Calculated properties

Compound & Space group & Case & Functional & Result & expt. \\
\hline
UGe$_{2}$ (uranium digermanide) & Cmmm & - & HSEsol & N(E) within ~0.2 eV of E$_{F}$ 0.456 states/eV per atom; DOS spin polarization near E$_{F}$ 5.18 %; maximum atom-resolved spin moment 1.780 Bohr magnetons & ordered moment = 1.4 μB (orthorhombic, for U, quoted from earlier experiment) \\
TiB (titanium monoboride) & Pnma & -1.2% biaxial strain parallel to (010) & rVV10 & N(E) within ~0.2 eV of E$_{F}$ 0.504 states/eV per atom; total energy per atom referenced to zero strain 4.980 meV atom⁻¹; average in-plane stress (tensile positive) -6.357 GPa & - \\